formula & symmetry & system & functional & remark & result & measured \\
\hline
Ni$_7$Pd & Fm$\bar{3}$m, No. 225 & - & r²SCAN & - & density of states within about 0.2 eV of the Fermi level 1.191 states/eV per atom; spin polarisation near the Fermi level -78.02 %; shear modulus (Hill average) 97.29 GPa; Young's modulus (Hill average) 250.8 GPa; elastic constant C11 283.8 GPa; elastic constant C12 155.5 GPa & - \\
yttrium oxyselenide & P$\bar{3}$m1, No. 164 & - & HSE06@PBE & - & calculated smallest direct gap 3.410 eV & - \\
SrPbSbI & R3m, No. 160 & - & optB88-vdW & - & volume 39.7 Å³ per atom & - \\
tantalum iridium telluride & - & atomically thin sheet, biaxial in-plane strain ε = +0.5% & r²SCAN & - & work function 4.55 eV & - \\
KSrWNbO$_6$ & F$\bar{4}$3m, No. 216 & - & TPSS & doubtful: it includes the strain energy of another functional's geometry & formation energy -2.47 eV per atom & - \\
NaAg4Sb2 & R-3m & - & r²SCAN & - & volume 22.8 Å³ per atom & - \\
MoSiC$_2$ & P3m1, No. 156 & P3m1 ordering, 12% unlike pairs & PBE & - & density 5.280 g/cm³; mean distance to the nearest neighbour 1.947 Å; lattice constant a 3.129 Å; lattice constant c 21.97 Å & - \\
ordered Rb$_{0.5}$Na$_{0.5}$TaO$_3$ & P4/mmm, No. 123 & - & PBE & - & formation energy -2.61 eV per atom & - \\
ordered In$_{0.2}$Ga$_{0.6}$Al$_{0.2}$Sb$_{0.2}$As$_{0.8}$ & Cm, No. 8 & - & HSE06@PBE & - & calculated smallest direct gap 0.788 eV & - \\
Sr$_2$ZrRuO$_6$ & P4/mmm, No. 123 & relaxed from P4mm & HSE06 & - & calculated band gap 0.00 eV & - \\
NiCuAl$_2$ & P4/mmm, No. 123 & -3% isotropic strain within the (110) plane & PBE & - & density of states within about 0.2 eV of the Fermi level 0.233 states/eV per atom; mean Fermi velocity 9.084 10⁵ m/s; energy relative to the unstrained cell 21.73 meV/atom; mean in-plane stress, positive in tension -9.691 GPa & - \\
niobium phosphide & I4$_1$md, No. 109 & -3% (001) biaxial strain, out-of-plane dimension fixed & revPBE & - & calculated band gap 0.00 eV & unstrained NbP (non-centrosymmetric tetragonal, I41md): band gap = 0 eV (metallic, no gap) \\
ordered WSe$_{1.5}$S$_{0.5}$ & - & atomically thin sheet & HSE06@PBE & doubtful & electron affinity 3.35 eV & - \\
W$_2$TeO$_9$ & Cmmm, No. 65 & - & PBE & - & calculated smallest direct gap 1.417 eV & - \\
KScZr$_2$O$_6$ & Amm2, No. 38 & - & r²SCAN & - & mean electron effective mass 1.73 electron masses & - \\
HfSnS$_4$ & - & atomically thin sheet, cell parameters taken from TiSnS$_4$ & PBEsol & - & ionization potential 6.37 eV & - \\
manganese dioxide & P4$_2$nm, No. 102 & - & rSCAN & - & calculated band gap 0.85 eV & MnO2 (β): band gap = 0.26 eV (thermal gap from intrinsic conduction, intrinsic conductivity vs temperature) \\
GdAlO3 & R-3c & - & PBE & - & calculated band gap 3.00 eV & GdAlO3 (Pnma): optical gap = 7.08 eV (host exciton energy) \\
tantalum pentoxide & Cmmm, No. 65 & -1% uniaxial deformation along [010] & PBE & - & energy relative to the unstrained cell 1.123 meV/atom; uniaxial stress, positive in tension -2.618 GPa & - \\
AgCu2Sn & R3m & at 8 GPa & PBEsol & - & density of states within about 0.2 eV of the Fermi level 0.208 states/eV per atom & - \\
ordered LaRu$_3$Si$_{0.5}$Ge$_{1.5}$ & P$\bar{6}$m2, No. 187 & -3.6% (0001) biaxial strain, out-of-plane dimension fixed & PBEsol & - & mean distance to the nearest neighbour 2.533 Å; shortest distance from La to its first shell of neighbours 3.124 Å; longest distance from La to its first shell of neighbours 3.727 Å & - \\
In$_2$SSe$_2$ & P$\bar{3}$m1, No. 164 & +2% isotropic strain within the (0001) plane & LDA & - & energy relative to the unstrained cell 7.145 meV/atom; mean in-plane stress, positive in tension 2.378 GPa & - \\
vanadium monoselenide & P6$_3$/mmc, No. 194 & cell parameters taken from NiSe & SCAN & - & density of states within about 0.2 eV of the Fermi level 0.302 states/eV per atom; spin polarisation near the Fermi level 23.19 %; largest spin moment on one atom 2.052 μB & - \\
MgVAsO$_6$ & Cm, No. 8 & under an applied pressure of 3 GPa & PBEsol & - & calculated band gap 2.00 eV & - \\
boron nitride & P$\bar{6}$m2, No. 187 & - & rev-vdW-DF2 & - & volume 8.9 Å³ per atom & BN (F-43m): volume = 5.91 Å³/atom (diffraction) \\
Sc2GaAlS6 & R3 & - & LDA & - & hole mass (harmonic mean over directions) 0.398 m_e & - \\
Ge2BiSbS5 & R3m & - & rev-vdW-DF2 & - & volume 23.4 Å³ per atom & - \\
ordered Cd$_{0.25}$Hg$_{0.5}$Zn$_{0.25}$S & Amm2, No. 38 & +4.5% isotropic strain within the (100) plane & PBEsol & - & volume 24.8 Å³ per atom & - \\
ZrGeO4 & I-4m2 & +3% biaxial strain in the (110) plane & r²SCAN & - & volume 12.7 Å³ per atom & unstrained ZrGeO4 (I41/a): volume = 10.41 Å³/atom (diffraction) \\
SnSiO4 & P-3m1 & - & PBEsol & - & bulk modulus 102 GPa & - \\
Ta$_2$Mo$_4$Co$_7$ & R3m, No. 160 & - & PW91 & - & density of states within about 0.4 eV of the Fermi level 1.182 states/eV per atom; spin polarisation near the Fermi level -3.49 %; largest spin moment on one atom 0.759 μB & - \\
CdSnO$_2$ & I4mm, No. 107 & - & LDA & - & volume 17.1 Å³ per atom & - \\